DFT results

PET-MAD-S 1.6 (machine-learned potential) predicts that AlPO4 (P2_1) has a cell volume per atom of 15.4 Å3/atom. In experiments on AlPO4 (P3121), the volume is 12.86 Å³/atom (diffraction). DFT (PBE) gives an AlGaAsSb(11-20) slab (R3m) (6.4 Å film) a mean nearest-neighbour (NN) spacing of 2.532 Å, a slab thickness between the outermost nuclei of 4.958 Å and a minimum nearest-neighbour distance of 2.452 Å. revPBE predicts that an AlBAsSb(11-20) slab (R3m) (7.8 Å film) has a calculated band gap of 0.67 eV. DFT (PBE) predicts that a neutral Zr monovacancy (next to 2 C and 4 N) in Zr2CN (P4/mmm) (32-atom cell) has a mean density of states in a window of roughly ±0.4 eV centred on E_F of 0.206 states/eV per atom. PBE+D3(BJ) gives the (110) surface of stishovite (SiO2) (P42/mnm) (9.0 Å film) an E_vac − E_CBM of 4.22 eV. In experiments on SiO2 (phase not stated), the electron affinity is 0.9 eV. r2SCAN0 predicts that Al4TeSeS2 (P3m1) has a calculated maximum gap around the Fermi energy of 1.784 eV and a calculated HOMO-LUMO energy gap ΔE_HL of 1.784 eV. rev-vdW-DF2 predicts that Ga2AlInSc4N8 (P2/m) (remark: doubtful: it includes the strain energy of another functional's geometry) has a ΔH_mix relative to Sc4InAl3N8 (P2/m) and Sc4InGa3N8 (P2/m) of 2.326 meV per atom. r2SCAN+D3(BJ) predicts that a neutral S-on-W antisite in TaWS3Se (P3m1) (24-atom cell, from the pure elements) has a formation energy of 5.77 eV. r2SCAN+D3(BJ) gives a neutral Se interstitial in zirconium tantalum tin selenide ZrTaSnSe6 (P3m1) (36-atom cell, from the pure elements) a formation energy of 2.06 eV. r2SCAN meta-GGA gives a beta′-AlNi2Ti(110) slab (4.2 Å film) (remark: doubtful: it includes the strain energy of another functional's geometry) a surface energy of 2.02 J m-2. PBE+D3(BJ) gives ZrTiS3Se (P3m1) a calculated HOMO-LUMO energy gap ΔE_HL of 0.000 eV. rVV10 gives a neutral As monovacancy in Ge2As2Te5 (P-3m1) (36-atom cell) a calculated maximum gap around the Fermi energy of 0.363 eV and a calculated HOMO-LUMO energy gap ΔE_HL of 0.000 eV. DFT (PBE) gives a (10-10)-oriented surface of MnBi intermetallic (P6_3/mmc) (14.9 Å film) an E_vac − E_F of 4.28 eV. MACE-MPA-0 (machine-learned potential) gives a neutral O monovacancy in Sc4O3S3 (R32) (30-atom cell, from the pure elements) a formation energy of 6.04 eV. optB88-vdW gives the (010) surface of HfZr2N3 (C2/m) (14.4 Å film) a calculated band gap of 0.00 eV. DFT (PBE) predicts that a neutral Al vacancy in BaLaAlO4 (I4mm) (35-atom cell, from the pure elements) (remark: doubtful: it includes the strain energy of another functional's geometry) has a formation energy of 10.49 eV.